First-principles data

GGA-PBEsol gives an arsenic atom occupying a selenium lattice site (site 2 of 3) in ordered CdSe0.75Te0.25 (space group Cm) (substitution level 1/12) a lattice constant a of 16.20 Å, a lattice constant b of 4.356 Å, a lattice constant c of 7.569 Å, a mean distance from the doped site to its 4 nearest neighbours of 2.584 Å and a change in volume per atom of -0.257 %.
GGA-PBEsol predicts that Sr3ZrTi2O9 (space group P-3) has a lattice constant a of 5.602 Å and a lattice constant c of 6.885 Å.
GGA-PBE gives the (11-20) surface of PbCdTe2 (space group R-3m) (11.2 Å film) a mean distance to the nearest neighbour of 2.978 Å, a distance between the film's outermost nuclei of 9.112 Å and a shortest distance between two atoms of 2.891 Å.
PET-MAD-S 1.6 (machine-learned potential) gives a gallium atom occupying a tin lattice site in ordered Sn0.5Ge0.5 (space group R-3m) (substitution level 1/14) a substitution energy of -0.2 eV.
PBE+D3(BJ) predicts that a sheet of PtO2 (space group P63mc) (3 layers) (remark: doubtful) has an electron affinity of 5.5 eV.
RPBE predicts that ordered InSe0.5S0.5 (space group Pmn2_1) has a computed band gap of 0.6 eV.
GGA-PBEsol predicts that a (001)-oriented In2O3 surface (space group C2/m) (19.8 Å slab) has an ionization energy of 6.5 eV. Measurements on In2O3 (Ia-3) find an ionisation energy of 8.15 eV.
MACE-MPA-0 (machine-learned potential) predicts that CoIr3 (space group Imm2) has a volume of 14 Å³/atom.
GGA-PBE predicts that a silicon atom occupying an aluminum lattice site in 2H delafossite AuAlO2 (substitution level 1/8) has a lattice constant a of 2.908 Å, a lattice constant c of 12.73 Å, a mean distance from the doped site to its 6 nearest neighbours of 1.849 Å and a change in volume per atom of 0.364 %.
GGA-PBEsol predicts that an indium atom occupying a cadmium lattice site (site 1 of 5) in ordered CdS0.6Se0.4 (space group R3m) (doped with 20% indium) has a lattice constant a of 4.260 Å, a lattice constant c of 51.63 Å, a mean distance from the doped site to its 4 nearest neighbours of 2.631 Å and a change in volume per atom of 3.508 %.
LDA gives a (11-20)-oriented A7 Sb surface (8.8 Å slab) (remark: doubtful) a density of states within about 0.2 eV of the Fermi level of 0.177 states/eV per atom.
rev-vdW-DF2 predicts that a (110)-oriented PdAu surface (space group Pm-3m) (11.4 Å slab) has a work function of 5.6 eV.
GGA-PBEsol predicts that a mercury atom occupying an indium lattice site in ordered In0.4Al0.6As (space group Cm) (substitution level 1/6) has a lattice constant a of 7.121 Å, a lattice constant b of 20.66 Å, a lattice constant c of 4.102 Å, a mean distance from the doped site to its 4 nearest neighbours of 2.598 Å and a change in volume per atom of -0.226 %.
r²SCAN+rVV10 predicts that As substituting for Sb (next to 6 Cr) in Cr3NiSb4 (space group P-3m1) (6.25% As) has a density of states within about 0.4 eV of the Fermi level of 0.460 states/eV per atom, a spin polarisation near the Fermi level of 15.55 %, a net spin moment of the cell of 39.98 μB and a largest spin moment on one atom of 3.380 μB.
PBE+D3 predicts that a (10-10)-oriented Al5GaN6 surface (space group P31m) (9.4 Å slab) has an ionization energy of 5.9 eV.
LDA gives a (001)-oriented face-centered cubic Ru surface (9.4 Å slab) a density of states within about 0.2 eV of the Fermi level of 1.470 states/eV per atom.
GGA-PBE predicts that a slab model of the (101) surface of CuO (approximately 10 Å thick) has a lattice constant a of 2.946 Å, a lattice constant b of 5.941 Å, a mean distance to the nearest neighbour of 1.900 Å and a height between the outermost atoms of 8.762 Å.
GGA-PBEsol predicts that Hf2ZrC2N (space group C2/m) has a formation energy of -1.4 eV/atom.
LDA gives Ge a volume of 22 Å³/atom. In experiments on it, the volume is 22.63 Å³/atom (298 K, diffraction).
GGA-PBE gives a (001)-oriented Fe3Ni2 surface (space group Immm) (13.3 Å slab) a mean distance to the nearest neighbour of 2.452 Å, a distance between the film's outermost nuclei of 11.87 Å and a shortest distance between two atoms of 2.415 Å.
GGA-PBE gives a (100)-oriented rutile WO2 surface (10.0 Å slab) a computed band gap of 0.0 eV.
LAK gives a neutral oxygen vacancy (site 1 of 6) in ordered Hf0.75Zr0.25O2 (space group Amm2) (24-atom cell, chemical potentials of the pure elements) (remark: doubtful: it includes the strain energy of another functional's geometry) a formation energy of 6.6 eV.
r²SCAN predicts that Nb2Ti2C3N (space group I4/mmm) has a volume of 11 Å³/atom.
PET-OMAD-S+D3(BJ) (machine-learned potential) gives C substituting for As (site 2 of 4) in Ga3Al2As4Sb (space group Cm) (1 in 12) a substitution energy of 2.1 eV.